First-principles data

r²SCAN+D3(BJ) run on LaHBrI (space group P3m1, No. 156) finished: mean atomic volume = 27.7 Å³ per atom
MACE-MPA-0 (machine-learned potential) run on CaZn3In (space group I4mm, No. 107), -1% (100) biaxial strain finished: mean atomic volume = 21.2 Å³ per atom
r²SCAN run on TaCoIr (space group Cmmm, No. 65) finished: mean atomic volume = 13.9 Å³ per atom
PET-OMat-S (machine-learned potential) run on UVC2 (space group Pnma, No. 62), +1.5% axial strain in the [001] direction finished: mean atomic volume = 12.0 Å³ per atom
r²SCAN run on Pd2Cd (space group P63/mmc, No. 194) finished: mean atomic volume = 16.6 Å³ per atom
r²SCAN run on NbV2W9 (space group Immm, No. 71) finished: mean atomic volume = 15.6 Å³ per atom
PBEsol+D3 run on antimony selenobromide (space group P63mc, No. 186) finished: mean atomic volume = 28.5 Å³ per atom
r²SCAN run on InLiS (space group R-3m, No. 166) finished: mean atomic volume = 23.7 Å³ per atom
GGA-PBEsol run on PuSbTe (space group P4/nmm) finished: mean atomic volume = 26.7 Å³ per atom
GGA-PBEsol run on NiTi austenite finished: mean atomic volume = 13.1 Å³ per atom; vs experimental value: NiTi (P21/m): volume = 13.64 Å³/atom (diffraction)
r²SCAN run on ordered Ta0.2Nb0.8As (space group R-3m, No. 166), under an applied pressure of 6 GPa finished: mean atomic volume = 17.5 Å³ per atom
BEEF-vdW run on YNi3Si2 (space group P6/mmm) finished: mean atomic volume = 14.1 Å³ per atom
GGA-PBEsol run on Ni8AuInSn2 (space group P3m1), at 4 GPa finished: mean atomic volume = 13.0 Å³ per atom
HISS run on Ca3PbH2 (space group Cmcm) finished: mean atomic volume = 22.4 Å³ per atom; vs experimental value: volume = 22.45 Å³/atom (296 K, diffraction)
r²SCAN run on W2Co3Ni3 (space group R32, No. 155), +2.25% (0001) biaxial strain finished: mean atomic volume = 11.9 Å³ per atom
vdW-DF3-opt1 run on V8W (space group I4/mmm) finished: mean atomic volume = 13.3 Å³ per atom
r²SCAN run on barium chromate (space group I41/a, No. 88), under an applied pressure of 5 GPa finished: mean atomic volume = 14.8 Å³ per atom; vs experimental value: BaCrO4 (Pnma) at ambient pressure: volume = 15.38 Å³/atom (diffraction)
r²SCAN+D4 run on C4H6N4O3S2 (space group P-1), -1.5% biaxial strain in the (100) plane finished: mean atomic volume = 10.4 Å³ per atom; vs experimental value: unstrained C4H6N4O3S2 (P-1): volume = 10.81 Å³/atom (100 K, diffraction)
LDA run on C10H6N2O4 (space group P-1), at 4.5 GPa (remark: doubtful: the cell isn't fully relaxed) finished: mean atomic volume = 7.8 Å³ per atom; vs experimental value: C10H6N2O4 (P-1) at ambient pressure: volume = 10.78 Å³/atom (diffraction)
HSE run on MnPt3O6 (space group Cmmm, No. 65) (remark: not the ground state) finished: mean atomic volume = 11.3 Å³ per atom
r²SCAN+D3(BJ) run on PdN2F14 (space group I4/m), +1.5% biaxial strain in the (001) plane finished: mean atomic volume = 12.5 Å³ per atom
MS1 run on LaO2 (space group Fm-3m, No. 225) finished: mean atomic volume = 15.7 Å³ per atom
LDA run on Bi5SiS5 (space group C2/m, No. 12) finished: mean atomic volume = 25.6 Å³ per atom
GGA-PBEsol run on triuranium octoxide (space group P-31m, No. 162) finished: mean atomic volume = 13.3 Å³ per atom; vs experimental value: volume = 15.12 Å³/atom (diffraction)